Simulation summary

crystal; symmetry; functional; result; experimental value
hexagonal TlMo₃S₃; P6₃/m; r2SCAN+rVV10; formation energy per atom -0.67 eV per atom; -
fischesserite Ag₃AuSe₂; -; r2SCAN+rVV10; magnetic moment 0.00 μ_B/atom; -
triclinic YMg₃Al₅Si₃N₁₂; P1; r²SCAN; mean atomic volume 11.0 Å³ per atom; -
hexagonal K₃HfTe₃I; P6₃/mmc; a learned potential, on a structure that the potential relaxed and DFT didn't; "equilibrium volume V_0 from ML force field relaxation only (no DFT relaxation) 36.21 Å³ per atom; formation energy from a machine-learning potential on its own relaxed structure without DFT relaxation -1.248 eV per atom; energy relative to competing phases from a machine-learning potential, on a geometry optimized with the potential but not with DFT 46 meV/atom"; -
cubic K₃TlF₄; Pm-3m; r²SCAN; magnetic moment 0.00 μ_B/atom; -
monoclinic dipotassium dimolybdate (K₂Mo₂O₇); P2₁/c; r²SCAN; mean atomic volume 14.6 Å³ per atom; K2Mo2O7 (P-1): volume 15.79 Å³/atom (diffraction)
RhTe2; C2/m; phonons alone in r2SCAN, at 300 K; r2SCAN electron mean free path at 300 K 19.4 nm; -
TlGe2IBr4; I4/mcm; r2SCAN, averaged at 300 K; mean hole effective mass m_h* 2.46 m₀; -
orthorhombic K₂(NH₂)Br; Cmm2; r²SCAN; "ρ 2.41 g/cm³; ΔE vs. competing phases 30 meV/atom; cohesive energy (E_coh) 3.00 eV per atom"; -
monoclinic CsHf(OH)₅; Cm; evGW0 from r2SCAN; minimum vertical QP gap in eigenvalue-only self-consistent GW with fixed W (evGW0) 7.98 eV; -
cubic FeTeS; P2₁3; r²SCAN; magnetic moment 0.00 μ_B/atom; -
trigonal Pd₂CdIn₂; P-3m1; PBEsol; "ρ 9.49 g/cm³; DOS at E_F 0.37 per eV per atom"; -